[r²SCAN] titanium tungsten oxide TiWO4 (Cmmm, orthorhombic) (remark: doubtful: it includes the strain energy of another functional's geometry): formation enthalpy = -2.6 eV/atom
[r²SCAN] 33R-CSi (R3m, rhombohedral), uniaxially strained by -0.8% along [0001]: CBM effective mass = 0.47 m_0 [lab value: unstrained CSi (α, P63mc): electron mass 0.6 m_e (averaged effective mass)]
[SevenNet-l3i5 (machine-learned potential)] HfVCSi (R3m) (remark: doubtful: it relaxed to a cell whose proportions differ from the given one's by over 8%; without LO-TO splitting): highest-frequency Γ mode without LO–TO splitting = 621 cm^-1
[r²SCAN] PtNi3Ge2Si2 (P4mm), -3% biaxial strain in the (001) plane: density of states within about 0.2 eV of the Fermi energy = 0.307 states/eV per atom
[MACE-MPA-0 (machine-learned potential)] CoGe3Ni3Si (Pm, monoclinic): Hill shear modulus = 64.49 GPa, VRH Young's modulus = 168.2 GPa, VRH Poisson's ratio = 0.304, longitudinal sound speed in the polycrystalline material = 5.490 km/s, speed of sound (shear waves, polycrystal) = 2.914 km/s, Debye temperature from elastic constants = 410.8 K
[PBEsol] Co-Ag compound CoAg4 (P-1, triclinic): density of states within about 0.4 eV of the Fermi energy = 0.844 states/eV per atom, highest spin moment of any atom = 1.762 μB
[r²SCAN] B2 AuZn (Pm-3m, cubic): bulk modulus K = 136 GPa [lab value: bulk modulus 138.4 GPa (single crystal, from measured elastic constants)]
[MACE-MPA-0 (machine-learned potential)] MoRuSe2Te2 (P2/m, monoclinic): average volume per atom = 22 Å^3/atom
[PBE+D3(BJ)] Al3B5N8 (P3m1, trigonal): length of lattice vector a = 2.619 angstrom, lattice parameter c = 26.22 angstrom, volumetric mass density = 2.635 g/cm^3, average nearest-neighbour interatomic distance = 1.634 angstrom
[LDA] Ag2GeIn2S6 (Cc, monoclinic), +3.38% shear, axes [010] and [001]: CBM effective mass = 0.16 m_0
[PBE] titanium iron silicide Ti3Fe2Si3 (P63/mcm, hexagonal): length of lattice vector a = 7.144 angstrom, lattice parameter c = 4.842 angstrom
[PBE+D3(BJ)] wurtzite SZn (P63mc, hexagonal): average volume per atom = 19 Å^3/atom [lab value: volume 19.81 Å³/atom (diffraction)]